Crystal  Symmetry  System  Method  Remark  Result  lab value
MoNb  R-3m  -  MACE-MPA-0 (machine-learned potential)  -  bulk modulus 251 GPa  -
AsBaFZn  P4/nmm  [100] axis strained uniaxially by -2.4%  PBE  -  calculated energy band gap 0.26 eV  -
ordered In$_{0.5}$Ga$_{0.5}$N  P3m1  -  GFN1-xTB (tight binding)  -  atomic volume 15.0 Å³/atom  -
CaCu$_{3}$Zn$_{2}$  Cmmm  [100] axis strained uniaxially by +1.5%  PBEsol  -  atomic volume 15.5 Å³/atom  -
ordered Mg$_{0.75}$Zn$_{0.25}$O  Cm  -  PBE  -  static k value 6.9  -
AlAs$_{2}$Bi$_{2}$Ga$_{2}$In  Pm  -  PBEsol  doubtful  G$_{Hill}$ 24.40 GPa; Hill Young's modulus E$_{H}$ 63.03 GPa; VRH Poisson's ratio 0.292; longitudinal wave speed c$_{L}$ in a polycrystal 3.652 km s⁻¹; transverse wave speed c$_{T}$ in a polycrystalline solid 1.981 km s⁻¹; elastic Debye temperature θ$_{D}$ 215.8 K  -
zeta′-Au$_{5}$Sn  R32  in the unit cell of Au$_{5}$Ga  PBEsol  -  calculated energy band gap 0.00 eV  unstrained Au5Sn (R32): band gap 0 eV (a metal, no gap)
GaGeO$_{6}$Si  P2  -  LDA  -  atomic volume 16.1 Å³/atom  -
AlO$_{4}$ScZn  R3m  biaxial ε$_{∥}$ = -1%, (0001) plane  PBEsol  -  unit-cell parameter a 3.186 Å; unit-cell edge length c 25.49 Å; ρ 4.476 g cm⁻³; average nearest-neighbor distance ⟨d$_{NN}$⟩ 1.922 Å; smallest first-neighbour distance of zinc 1.948 Å; longest Zn bond length in the first coordination shell 1.969 Å  -
CoCuSn$_{2}$  P-3m1  biaxial ε$_{∥}$ = -0.8%, (11-20) plane  PBE  -  atomic volume 18.4 Å³/atom  -
Nb$_{2}$Ru$_{9}$Ta  P-3m1  biaxial ε$_{∥}$ = -2.4%, (10-10) plane  PBEsol  -  unit-cell edge length c 6.513 Å; ρ 12.74 g cm⁻³; average nearest-neighbor distance ⟨d$_{NN}$⟩ 2.658 Å; smallest first-neighbour distance of niobium 2.658 Å; longest Nb bond length in the first coordination shell 2.748 Å; strain along the (10-10) plane normal 1.926 %  -
CSn  R3m  -  LDA  -  calculated energy band gap 1.00 eV  -
W4Ni2C  Fd-3m  -  PBE  -  unit-cell parameter a 11.32 Å  -
PbSi$_{4}$  Cm  in the unit cell of SnSi$_{4}$  PBEsol  -  N(E) within ~0.2 eV of E$_{F}$ 0.146 states/eV per atom  -
GeSb2Te4  R-3m  -  rev-vdW-DF2  -  N(E) within ~0.2 eV of E$_{F}$ 0.302 states/eV per atom; E − E(I-4m2) -25.19 meV atom⁻¹  -
CdI2-type FeI$_{2}$  -  -  r2SCAN  -  N(E) within ~0.4 eV of E$_{F}$ 0.735 states/eV per atom; largest atomic spin magnetic moment 3.409 μB  ordered moment 3.7 μB (CdI2 type, for Fe)
LaN$_{2}$OTa  Fmmm  under uniaxial strain of +2% in the [010] direction, other dimensions fixed  PBE  doubtful  directional harmonic mean hole mass ⟨1/m$_{h}$*⟩⁻¹ 2.183 m₀  -
CoCuPSb  P3m1  biaxial ε$_{∥}$ = -1%, (11-20) plane  PBE  -  unit-cell parameter a 3.673 Å; unit-cell edge length c 5.373 Å; ρ 7.208 g cm⁻³; average nearest-neighbor distance ⟨d$_{NN}$⟩ 2.367 Å; smallest first-neighbour distance of cobalt 2.269 Å; longest Co bond length in the first coordination shell 2.568 Å  -
MoS$_{8}$V$_{2}$W  P-6m2  [1-100] axis strained uniaxially by -2%  PBE+D3(BJ)  -  unit-cell parameter a 3.103 Å; unit-cell edge length c 23.73 Å; ρ 5.290 g cm⁻³; average nearest-neighbor distance ⟨d$_{NN}$⟩ 2.356 Å; smallest first-neighbour distance of sulfur 2.325 Å; longest S bond length in the first coordination shell 2.405 Å  -
GeSe  -  2D sheet, strained +1.5% along both in-plane axes  PW91  -  ionization energy 4.81 eV  -
MoSi$_{6}$W$_{2}$  I4/mmm  -  SCAN  doubtful: it includes the strain energy of another functional's geometry  formation energy -0.34 eV/atom  -
KAgH2O2  Amm2  at 6 GPa  PBE  -  unit-cell parameter a 3.458 Å; lattice constant b 3.523 Å; unit-cell edge length c 11.62 Å; ρ 4.248 g cm⁻³; average nearest-neighbor distance ⟨d$_{NN}$⟩ 1.474 Å  -
ordered W$_{0.2}$Mo$_{0.8}$S$_{2}$  Cm  biaxial ε$_{∥}$ = +3%, (100) plane  HSE06  -  calculated direct band gap 1.902 eV  W0.2Mo0.8S2 (alloy, P63/mmc): optical gap 1.82 eV (monolayer, PL emission energy, photoluminescence)
tetragonal neodymium cuprate  I4/mmm  -  PET-OMat-S (machine-learned potential)  -  atomic volume 13.9 Å³/atom  volume 13.45 Å³/atom (20 K, diffraction)